DFT-PBE gives the (0001) surface of dhcp Co [P63/mmc] (13.9 Å film) a work function of 5.01 eV. As measured, Co (hcp, P63/mmc) has a work function of 5.1 eV ((0001) face, 300 K, photoemission).

DFT (r2SCAN) predicts that a neutral vacant phosphorus site (Va_P) (site 3 of 5) in In₃Ga₄P₅As₂ [Cm, No. 8] (supercell of 28 atoms) has a mean outward relaxation of the nearest neighbours around the defect of -0.180 Å and a largest host-atom relaxation distance of 0.470 Å.

hybrid DFT (HSE06) gives the (110) surface of HfSiTe4 [Cmc21] (7.6 Å film) an electron affinity (EA) of 4.18 eV.

DFT-PBE gives a (110)-oriented surface of Heusler Co₂FeSi (4.0 Å thick film) an avg. NN distance rNN of 2.376 Å, a z_max − z_min of the slab's atomic positions of 2.182 Å and a shortest interatomic distance d_min of 2.373 Å.